DFT results

| Formula | Space group | Case | Theory | Result | experiment |
|---|---|---|---|---|---|
| yttrium gallium garnet (Y₃Ga₅O₁₂) | - | - | r2SCAN | r2SCAN-calculated ε_inf 3.84 | electronic permittivity = 3.72 (garnet) |
| Ga₂Si₂O₇ | C2/c, No. 15 | - | r2SCAN | theoretical density 4.20 g/cc; E_hull (compound itself excluded from the hull) 27 meV/atom; cohesive energy 5.71 eV/atom | - |
| Sr₆Rh₅O₁₅ | R32, No. 155 | - | r2SCAN | formation enthalpy -2.00 eV/atom | - |
| K₂AlH₅ | P4/mmm, No. 123 | - | r2SCAN | net magnetization 0.00 μB per atom | - |
| BaBe(PO4)F | Cc | - | HSE06 | calculated energy band gap 8.12 eV | - |
| Fe₅Co₃ | Im3̄m, No. 229 | - | r2SCAN | shear modulus μ 121 GPa; modulus of elasticity 304 GPa | - |
| rocksalt BaS | Fm3̄m, No. 225 | - | AFQMC on cohesion (against r2SCAN) | auxiliary-field quantum Monte Carlo correction to the cohesive energy -0.03 eV/atom | - |
| FeCrTeO₆ | P4₂nm, No. 102 | - | DFT (r2SCAN) | E_g (r2SCAN starting point of G0W0) 0.98 eV | - |
| Ba8Bi4O17 | Cm | - | r2SCAN with spin-orbit coupling | r2SCAN Rashba fraction of the CBM spin texture 47 %; fraction of the CBM spin texture along a single axis (r2SCAN) 60 %; overall weight of one spin axis in the CB-edge spin texture with the r2SCAN meta-GGA 60 %; ΔE_valley (VBM, r2SCAN) 0.000 meV | - |
| Zr₃Ta₂C₅ | R3̄m, No. 166 | - | r2SCAN | calculated energy band gap 0.00 eV | - |
| ordered Zr₁.₅Ti₀.₅Cu | P4mm, No. 99 | - | r2SCAN | bulk modulus K 118 GPa | - |
| V₂Si₂O₇ | P1̄, No. 2 | - | r2SCAN | formation enthalpy -2.80 eV/atom | - |
| BaIn₂Sb₄ | Pnma, No. 62 | - | G0W0 from r2SCAN (with r2SCAN's spin-orbit coupling added) | calculated direct bandgap E_g,dir (G0W0 with SOC) 0.59 eV; calculated difference between the direct and fundamental band gaps (G0W0+SOC) 0.06 eV | - |
| SiSeS (100) | P2₁/c, No. 14 | - | r2SCAN+rVV10 | valence band maximum below the vacuum level 6.33 eV | - |
| KLi₂FeO₃ | Cmcm, No. 63 | - | r2SCAN | formation enthalpy -1.82 eV/atom | - |
| PdSeI₂ | P1̄, No. 2 | - | r2SCAN | r2SCAN-calculated ε_inf 15.67 | - |
| In₂SnS (001) | I4̄2d, No. 122 | - | r2SCAN+rVV10 | specific surface energy 0.60 J/m^2 | - |
| YMoN₃ | R3c, No. 161 | - | HSE06 | calculated min. direct gap 2.37 eV | - |
| MgCoZn | P4122 | double counting: fixed, bands: r2scan, kelvin: 600 | r2SCAN+DMFT at 600 K with a fixed double counting, paramagnetic | charge gap of the paramagnetic DMFT solution 0.0 eV; DMFT mass renormalization 1.50; Sommerfeld parameter γ per f.u. in dynamical mean-field theory (DMFT) 8.1 mJ/(mol K²); largest dynamically screened local magnetic moment along a single axis in the paramagnetic phase (DMFT) 0.30 μ_B; largest instantaneous local magnetic moment along one axis from DMFT 1.36 μ_B | - |
| Ti₃NbC | C2/m, No. 12 | - | r2SCAN | net magnetization 0.00 μB per atom | - |
| Ga4SbAs3 | P-43m | - | HSE06 | calculated energy band gap 0.83 eV | GaAs0.75Sb0.25 (alloy, F-43m): band gap = 1.08 eV (film, 300 K, photoemission) |
| Ca₃Ni₇B₂ | R3̄m, No. 166 | - | r2SCAN with the coupling to phonons | linear specific heat coefficient at the r2SCAN level 6.70 mJ/(mol K²) | - |
| Ti5NbC6 | C2/m | - | r2SCAN | shear modulus μ 204 GPa; modulus of elasticity 490 GPa | - |
| Ba2Se3 | C2/m | - | r2SCAN+rVV10 | bulk modulus K 38 GPa | - |
| FeVTe3 | P21/m | - | r2SCAN+rVV10 | largest atomic magnetic moment 3.04 μ_B; net magnetization 0.00 T; spin polarization ratio at the Fermi energy (absolute value) 0.00 % | - |
| Ca₄PtO₆ | R3̄c, No. 167 | - | r2SCAN | shear modulus μ 56 GPa; modulus of elasticity 146 GPa | - |
| Ba₃Ga₂O₅F₂ | I4/mmm, No. 139 | - | HSE06 | calculated min. direct gap 3.92 eV | - |
| ordered Sb₂Se₁.₅S₁.₅ | Pmc2₁, No. 26 | - | r2SCAN+rVV10 | shear modulus μ 14 GPa; modulus of elasticity 35 GPa | - |
| CuGaOS (100) | P2₁/c, No. 14 | - | r2SCAN | valence band maximum below the vacuum level 4.50 eV | - |
| spinel Cu₂GeO₄ | - | - | r2SCAN+U | largest atomic magnetic moment 0.71 μ_B; net magnetization 0.00 T; min(E_non-FM) − E_FM -13 meV per magnetic atom | ordered moment = 0.89 μB (for Cu, roughly, at 2 K, by neutron diffraction, on a powder) |
| ZnCrF₅ | C2/c, No. 15 | - | r2SCAN+U | atomic volume 12.0 Å3/atom | - |
| YRuB2 | Pnma | - | r2SCAN | net magnetization 0.00 μB per atom | - |